SevenNet-l3i5 (machine-learned potential) run on LiNa3O2 [R-3m] finished: volume = 19.1 Å³/atom
PET-MAD-S 1.6 (machine-learned potential) run on Ge2SiC [P3m1], -1.5% biaxial strain in the (0001) plane finished: volume = 16.0 Å³/atom
DFT-r2SCAN run on tetragonal K2SnCl6 [P4/mnc], -1.5% uniaxial strain along [001] finished: volume = 27.8 Å³/atom [measured: unstrained K2SnCl6 (P4/mnc): volume = 27.61 Å³/atom (diffraction)]
DFT-PBE run on Au2Al2Se3Te [C2] finished: volume = 26.5 Å³/atom
MS2 run on 1T-palladium ditelluride finished: volume = 23.8 Å³/atom [measured: volume = 23.90 Å³/atom (113 K, diffraction)]
PET-OMat-S (machine-learned potential) run on β-tantalum metal [P42/mnm] finished: volume = 18.6 Å³/atom [measured: Ta (P-421m): volume = 18.41 Å³/atom (diffraction)]
vdW-DF2 run on half-Heusler YNiBi [F-43m] finished: volume = 24.9 Å³/atom
DFT-PBE run on zinc-blende boron nitride finished: volume = 5.9 Å³/atom [measured: volume = 5.91 Å³/atom (diffraction)]
PET-OMat-S (machine-learned potential) run on cubic perovskite lead metastannate [Pm-3m], at 4 GPa, started as Pm-3m finished: volume = 13.7 Å³/atom [measured: PbSnO3 (Fd-3m) at ambient pressure: volume = 15.39 Å³/atom (diffraction)]
DFT-PBEsol run on Zr3Si3N8 [R-3m], +1.5% uniaxial strain along [11-20] finished: volume = 10.9 Å³/atom
SevenNet-l3i5 (machine-learned potential) run on CoPtNi2Si4 [Pm] finished: volume = 12.8 Å³/atom
PET-OMat-S (machine-learned potential) run on A15 niobium-germanium [Pm-3n] finished: volume = 17.3 Å³/atom [measured: volume = 17.25 Å³/atom (diffraction)]
rSCAN run on Ge5S4Se [I4/mmm] finished: volume = 20.3 Å³/atom
DFT-PBE run on Tl2ClBr [Amm2] finished: volume = 35.1 Å³/atom
DFT-PBEsol run on Li2InBi [Fm-3m], at 2 GPa finished: volume = 20.2 Å³/atom
rigid-ion Morse (force field) run on LiAlO2 [P41212], +0.5% biaxial strain in the (001) plane finished: volume = 10.1 Å³/atom [measured: unstrained LiAlO2 (P41212): volume = 10.43 Å³/atom (345 K, diffraction)]
DFT-PBE run on ZrRu3C [Pm-3m] finished: volume = 13.8 Å³/atom
PET-MAD-S 1.6 (machine-learned potential) run on Na2CaZnF6 [P4/mmm] finished: volume = 14.8 Å³/atom
PET-OMat-S (machine-learned potential) run on divanadium carbide [P-3m1] finished: volume = 10.9 Å³/atom [measured: V2C (Pbcn): volume = 10.99 Å³/atom (diffraction)]
DFT-PBEsol run on Hf2VRh [I41/amd] finished: volume = 17.0 Å³/atom
rVV10 run on Ni11Ge2Te4 [P4mm] finished: volume = 16.0 Å³/atom
DFT-PBEsol run on Pb2STe [R-3m] finished: volume = 29.3 Å³/atom
DFT-PBE run on Sr2ZrNbO6 [P4/mmm] finished: volume = 14.0 Å³/atom
PBE+D3(BJ) run on WVS4 [P-3m1] finished: volume = 16.9 Å³/atom
DFT-r2SCAN run on vacancy-ordered double perovskite Cs2WCl6 [Fm-3m] finished: volume = 30.5 Å³/atom [measured: volume = 29.87 Å³/atom (293 K, diffraction)]
SevenNet-0 (machine-learned potential) run on YNbO4 [P4/nbm] finished: volume = 12.6 Å³/atom [measured: YNbO4 (C2/c): volume = 12.22 Å³/atom (diffraction)]
PET-MAD-S 1.6 (machine-learned potential) run on CsLiMoSe4 [F-43m] finished: volume = 46.5 Å³/atom
PBE+D3(BJ) run on Mo4S7Se [Cm], -1.6% biaxial strain in the (100) plane finished: volume = 17.1 Å³/atom
WC run on TiO2 [P42/nmc] finished: volume = 9.7 Å³/atom [measured: TiO2 (P42/mnm): volume = 10.41 Å³/atom (diffraction)]
PET-OMAD-S (machine-learned potential) run on SnGe2Si3N8 [Pm], +1.2% biaxial strain in the (001) plane finished: volume = 12.1 Å³/atom
MACE-MPA-0 (machine-learned potential) run on Sr2ZrHfO6 [Fm-3m] finished: volume = 14.5 Å³/atom
SevenNet-l3i5+D3(BJ) (machine-learned potential) run on chalcopyrite CuInSe2 [I-42d] finished: volume = 24.4 Å³/atom [measured: volume = 24.30 Å³/atom (293 K, diffraction)]